Computed values

Within r2SCAN, IrSn4 (Ccce) (-1.2% biaxial strain in the (010) plane) is found to have a mean atomic volume of 23 Å3/atom. In the lab, unstrained IrSn4 (I41/acd) shows a volume of 22.66 Å³/atom (diffraction). Within r2SCAN, the vanadium cobalt silicide VCoSi (Pnma, no. 62) (+3% isotropic strain within the (010) plane) is found to have a maximum first-shell Si–neighbour separation r_max of 2.549 Å and an out-of-plane strain normal to (010) of -3.370 %. Within AK13, the cesium chromium telluride CsCrTe2 (R3m, no. 160) (+1% isotropic strain within the (0001) plane) is found to have an average electron effective mass of 0.55 m_e. Within LDA, Ca2NbO4 (I4/mmm) is found to have a density of states N(E) averaged over approximately EF ± 0.2 eV of 0.380 states/eV per atom. Sr2Ni4Mg3Zn3 (Cmmm) was studied in HSE06, where its computed band gap equals 0.0 eV. the Ba-Zn-Ag-Sn compound Ba2ZnAg3Sn4 (P-4m2, no. 115) was studied in PET-OMat-S (machine-learned potential), where its mean atomic volume equals 27 Å3/atom. Si20H46N2O2Zn2 (P-1, no. 2) was studied in r2SCAN+D3(BJ), where its E_f equals -0.1 eV/atom. Zn2SiS4 (I-42d, no. 122) was studied in r2SCAN, where its computed minimum direct band gap equals 2.874 eV. Within rev-vdW-DF2, the tungsten chromium oxide W3CrO12 (Cm, no. 8) is found to have a mean atomic volume of 14 Å3/atom. Within HSE06, scheelite-type BaWO4 (I41/a) (-2.4% uniaxial strain along [001]) is found to have a computed band gap of 6.3 eV. the Pu-Co compound PuCo3 (R-3m, no. 166) (+1.5% isotropic strain within the (0001) plane) was studied in LDA (remark: doubtful), where its net spin moment equals 0.4 μB per atom. the Rb-Al-Pb-Sn compound Rb2Al2PbSn (P4mm, no. 99) was studied in MACE-MPA-0 (machine-learned potential) (remark: without LO-TO splitting), where its ω_max(Γ) equals 206 cm^-1. the Co-Cu-Al compound CoCu4Al7 (Cmm2, no. 35) was studied in PBEsol, where its E_f equals -0.1 eV/atom. the Co-Cu-Al compound Co2Cu4Al (C2/m, no. 12) (-1% isotropic strain within the (001) plane) was studied in PBEsol, where its mean atomic volume equals 11 Å3/atom. PdPtNi4B2 (Amm2) (+1.6% biaxial strain in the (001) plane) was studied in r2SCAN, where its maximum first-shell Ni–neighbour separation r_max equals 2.061 Å and its out-of-plane strain normal to (001) equals -1.783 %. Within LDA, AlGa3Te3Se (Cm) is found to have a computed band gap of 0.7 eV. Within PBEsol, PbMg2Se2Te (Immm, no. 71) (+2.25% uniaxial deformation along [001]) is found to have a mean atomic volume of 26 Å3/atom. Within rev-vdW-DF2, InSb4Te7 (P-3m1, no. 164) (-0.8% isotropic strain within the (0001) plane) is found to have a density of states N(E) averaged over approximately EF ± 0.4 eV of 0.272 states/eV per atom, a total energy per atom referenced to zero strain of 0.579 meV/atom and an average in-plane stress (tensile positive) of -0.461 GPa. C10F8 (P21/c) (+2.4% uniaxial strain along [010], other dimensions held) was studied in rev-vdW-DF2 (remark: doubtful), where its average electron effective mass equals 8.32 m_e. Within r2SCAN+D3(BJ)-ATM, C4H6N4O3S2 (P-1, no. 2) is found to have a directional harmonic mean hole mass ⟨1/mh*⟩⁻¹ of 6.214 m_e. Within PBEsol, the V-Cr-Zn compound V6Cr5Zn (Immm, no. 71) (remark: without LO-TO splitting) is found to have an ω_max(Γ) of 334 cm^-1. the Ta-Fe-Pt compound Ta3FePt (Cmme, no. 67) (lattice parameters set to Ta3FeNi values) was studied in r2SCAN, where its mean nearest-neighbor separation equals 2.602 Å and its average distance from the Pt site to its 9 nearest neighbors equals 2.714 Å. CH8AsN3O4 (P21/c, no. 14) was studied in r2SCAN+D3(BJ), where its mean atomic volume equals 9 Å3/atom. Measurements on CH8AsN3O4 (P21/c) find a volume of 9.58 Å³/atom (295 K, diffraction). Within HSE06+D3, C18H8N4O2 (C2/m) (at 1.5 GPa) is found to have a computed band gap of 2.7 eV.